| Compound | Space group | Case | expt. | Functional | Remark | Result |
|---|---|---|---|---|---|---|
| rhombohedral Nb$_{3}$Mn$_{3}$Al$_{2}$ | R3m | - | - | PBE | - | net moment 0.65 μB per atom |
| Ga4GeTe7 | P-3m1 | - | - | HSE06 | - | calculated band gap 0.00 eV |
| SnPtSe$_{4}$ | - | two-dimensional structure | - | optB88-vdW | - | calculated smallest direct gap 1.208 eV |
| GaAlP2 | Pmn21 | - | - | PBE | - | transverse speed of sound in a polycrystal 3.940 km/s; elastic Debye temperature 472.6 K |
| MgHgO2 | P3m1 | - | - | PBE | - | lowest optical phonon at the zone centre (negative if imaginary) 46.38 cm⁻¹ |
| t-HfO$_{2}$ | - | - | HfO2 (P21/c): highest zone-centre phonon = 773 cm⁻¹ (Raman scattering) | r2SCAN | without LO-TO splitting | top optical phonon 676 cm⁻¹ |
| tetragonal ZrTiO$_{4}$ | P$\bar{4}$m2 | at 2.5 GPa | - | rigid-ion Morse (force field) | - | lowest optical phonon at the zone centre (negative if imaginary) -160.5 cm⁻¹ |
| trigonal PtOSe | P3m1 | - | - | LDA | - | energy of formation -0.50 eV per atom |
| rhombohedral NiO | R$\bar{3}$m | +3% biaxial strain parallel to (0001) | unstrained NiO (rhombohedral, R-3m): ordered moment = 2 μB (for Ni, neutron diffraction) | PBE+rVV10L+U | - | largest spin moment on one atom 1.743 μB |
| SrCd2As2 | P-3m1 | +2.4% biaxial strain in the (0001) plane | - | PET-MAD-S 1.6 (machine-learned potential) | - | volume 26.6 Å³ per atom |
| Pb2ScTaO6 | P4/mmm | - | - | LDA | - | elastic constant C33 338.3 GPa; elastic constant C44 64.79 GPa; Poisson's ratio (Hill average) 0.293; longitudinal speed of sound in a polycrystal 5.743 km/s; transverse speed of sound in a polycrystal 3.106 km/s; elastic Debye temperature 439.2 K |
| trigonal In$_{4}$TeSe$_{2}$S | P3m1 | uniaxially strained by -2.4% along [1$\bar{1}$00] | - | PBE+D3(BJ) | - | energy relative to the unstrained cell 2.860 meV/atom; uniaxial stress, positive in tension -1.257 GPa |
| rhombohedral YSc$_{2}$Al$_{2}$N$_{5}$ | R3m | at 6 GPa | - | PBE | - | volume 10.6 Å³ per atom |
| 3R-NbSe$_{2}$ | - | - | volume = 21.62 Å³/atom (diffraction) | GFN1-xTB (tight binding) | - | volume 17.6 Å³ per atom |
| hexagonal La$_{2}$O$_{3}$ | - | -1.5% biaxial strain parallel to (11$\bar{2}$0) | - | r2SCAN | doubtful | hole mass (harmonic mean over directions) 1.500 m_e |
| monoclinic HfZr$_{2}$N$_{3}$ | P2/m | - | - | r2SCAN | - | volume 11.9 Å³ per atom |
| cubic VN | - | - | shear modulus = 142 GPa (NaCl type), Young's modulus = 357 GPa (NaCl type); VN (Fm-3m): C11 = 533 GPa (film, line-focus acoustic microscopy); VN (cubic, Fm-3m): C12 = 142 GPa (epitaxial single-crystal film on MgO(001), 2.6 um thick, SAW velocity directional variation) | LDA | - | density of states within about 0.2 eV of the Fermi level 0.795 states/eV per atom; mean Fermi velocity 4.630 10⁵ m/s; shear modulus (Hill average) 184.5 GPa; Young's modulus (Hill average) 473.5 GPa; elastic constant C11 736.4 GPa; elastic constant C12 177.7 GPa |
| monoclinic GeSi$_{5}$N$_{8}$ | Pm | -2.4% biaxial strain parallel to (100) | - | r2SCAN | - | energy relative to the unstrained cell 19.49 meV/atom; mean in-plane stress, positive in tension -12.45 GPa |
| perovskite SrCoO$_{3}$ | - | -3% biaxial strain parallel to (001) | unstrained SrCoO3 (Pm-3m): volume = 11.23 Å³/atom (diffraction) | MACE-MPA-0 (machine-learned potential) | - | volume 11.5 Å³ per atom |
| rhombohedral LiSbOSe | R3m | - | - | PBEsol | - | volume 16.9 Å³ per atom |
| orthorhombic TiTaWMo | Cmm2 | - | - | LDA | - | calculated band gap 0.00 eV |
| trigonal Al$_{6}$N$_{3}$P$_{2}$As | P3m1 | - | - | MACE-MPA-0 (machine-learned potential) | - | volume 15.5 Å³ per atom |
| cubic Y$_{3}$TlZnP$_{4}$ | P$\bar{4}$3m | +1.6% biaxial strain parallel to (001) | - | PBE | - | volume 30.8 Å³ per atom |
| trigonal WNbS$_{3}$Se | P3m1 | - | - | r2SCAN | doubtful: it includes the strain energy of another functional's geometry | energy of formation -0.96 eV per atom |
| tetragonal MnCo$_{7}$ | P4/mmm | - | - | PBE | - | lattice constant a 5.690 Å; lattice constant c 2.790 Å; density 8.593 g/cm³; mean distance to the nearest neighbour 2.443 Å; shortest distance from Co to its first shell of neighbours 2.438 Å; longest distance from Co to its first shell of neighbours 2.458 Å |
| hexagonal Mg$_{2}$Cl$_{3}$Br | P$\bar{6}$m2 | - | - | r2SCAN | - | mean electron mass 0.38 electron masses |
| monoclinic Cd$_{5}$Hg$_{3}$Te$_{8}$ | Pm | ordered Pm structure with 33% unlike-atom pairs | - | r2SCAN | - | calculated smallest direct gap 0.392 eV |
| Rb2CuVO4 | Cmc21 | - | - | r2SCAN | - | largest spin moment on one atom 0.000 μB |
| SnGeBi$_{4}$Se$_{8}$ | - | two-dimensional structure | - | LDA | - | electron affinity 5.06 eV |
| ZrCl4 | P2/c | -0.75% biaxial strain in the (010) plane | - | HSE06@PBE | - | calculated band gap 5.18 eV |
| rock-salt LiBr | Fm-3m | at 0.5 GPa | - | PBEsol | doubtful | hole mass (harmonic mean over directions) 0.846 m_e |
| monoclinic TaTi$_{3}$Si$_{4}$ | Pm | - | - | PBE | - | mean distance from the Ta site to its 7 nearest neighbours 2.653 Å |